compound, symmetry, case, method, remark, result, experiment
SnCuO2, -, "sheet, in-plane uniaxial ε = +4.5%, ⊥ shortest lattice translation", LDA, doubtful, density of states within about 0.2 eV of the Fermi level 0.340 states/eV per atom, -
hcp Cu, -, under 3 GPa pressure, GGA-PBEsol, -, density of states within about 0.2 eV of the Fermi level 0.319 states/eV per atom, -
Pb3Si5, C222, -, LAK, -, density of states within about 0.2 eV of the Fermi level 0.424 states/eV per atom, -
Pd, Fm-3m, -, r²SCAN, -, density of states within about 0.2 eV of the Fermi level 2.062 states/eV per atom; mean Fermi velocity 2.894 10⁵ m/s, -
VSSe, P3m1, on the lattice of SnSSe, PBE+D3(BJ), -, density of states within about 0.2 eV of the Fermi level 1.173 states/eV per atom; spin polarisation near the Fermi level 86.05 %; largest spin moment on one atom 1.333 μB, -
PdPt2NiSi4, Pm, "[001], [100] shear strain component = +4.5%", optB88-vdW, -, density of states within about 0.2 eV of the Fermi level 0.283 states/eV per atom, -
La2AgZnSb4, P-4m2, (001)-plane biaxial strain: -2%, r²SCAN, -, "density of states within about 0.2 eV of the Fermi level 0.194 states/eV per atom; energy relative to the unstrained cell 7.728 meV/atom; mean in-plane stress, positive in tension -2.373 GPa", -
La2TiVO6, Fm-3m, -, PBEsol+U, -, density of states within about 0.2 eV of the Fermi level 0.131 states/eV per atom; spin polarisation near the Fermi level 70.19 %; largest spin moment on one atom 2.271 μB, -
Na, I4/mmm, -, r²SCAN+SOC, -, density of states within about 0.2 eV of the Fermi level 0.442 states/eV per atom; mean Fermi velocity 11.16 10⁵ m/s; shear modulus (Hill average) 2.80 GPa; Young's modulus (Hill average) 7.48 GPa; elastic constant C11 8.54 GPa; elastic constant C12 7.39 GPa, "Na (Im-3m): shear modulus 2.53 GPa, Young's modulus 3.9 GPa (polycrystal, 295 K, nanoindentation)"
HfTaPd2Si4, Pm, (100)-plane biaxial strain: -1%, GGA-PBE, -, "density of states within about 0.2 eV of the Fermi level 0.339 states/eV per atom; energy relative to the unstrained cell 2.267 meV/atom; mean in-plane stress, positive in tension -2.208 GPa", -
T′-La2CuO4, I4/mmm, -, LAK, doubtful, density of states within about 0.2 eV of the Fermi level 0.104 states/eV per atom, -
ordered InP0.5Sb0.5, P3m1, -, LDA, -, density of states within about 0.2 eV of the Fermi level 0.062 states/eV per atom, -
Nd2CuO4, I4/mmm, -0.75% biaxial strain in the (001) plane, r²SCAN, -, "density of states within about 0.2 eV of the Fermi level 1.251 states/eV per atom; spin polarisation near the Fermi level 93.66 %; largest spin moment on one atom 2.821 μB; energy relative to the unstrained cell 1.881 meV/atom; mean in-plane stress, positive in tension -3.078 GPa", "unstrained Nd2CuO4 (I4/mmm): ordered moment 1.3 μB (for Nd, 0.4 K, neutron diffraction)"
BaCaSi4, P2/m, -, revTPSS, -, density of states within about 0.2 eV of the Fermi level 0.195 states/eV per atom, -
LaRu2Si2, I4/mmm, -, WC+SOC, -, density of states within about 0.2 eV of the Fermi level 0.447 states/eV per atom, -
δ-Pd2Al3, P-3m1, -, GGA-PBEsol, -, density of states within about 0.2 eV of the Fermi level 0.233 states/eV per atom, -